Computed values

PBE predicts that the titanium chromium silicide TiCrSi (P4/nmm, tetragonal) has a volume of 13.8 Å³/atom. r2SCAN gives the vanadium rhenium oxide VReO₆ (P1, triclinic) a volume of 13.0 Å³/atom. r2SCAN gives F₇Li₄Sb (F-43m, cubic) a volume of 13.6 Å³/atom. r²SCAN+rVV10 predicts that CaPt2As (P63/mmc) has a volume of 19.1 Å³/atom. r2SCAN gives ClCrCs₃O₄ (I4/mcm, tetragonal) a volume of 26.5 Å³/atom. r²SCAN+rVV10 gives the cesium copper chromium fluoride CsCuCrF₆ (Imma, orthorhombic) a volume of 15.0 Å³/atom. As measured, SeO2 (P42/mbc) has a volume of 14.65 Å³/atom (173 K, diffraction). r2SCAN predicts that SeO2 (P42/mbc) has a volume of 15.2 Å³/atom. r2SCAN predicts that the sodium palladium telluride Na₂PdTe (Cmcm, orthorhombic) has a volume of 24.3 Å³/atom. PBE gives AsHZr (P6₃/mmc, hexagonal) a volume of 14.1 Å³/atom. HSE06 gives CsTiBO4 (F-43m) a volume of 15.6 Å³/atom. r²SCAN+rVV10 predicts that CsAc2CuSe4 (P21/m) has a volume of 33.0 Å³/atom. r2SCAN gives Hf₆IrPt₂ intermetallic (I4/mmm, tetragonal) a volume of 19.0 Å³/atom.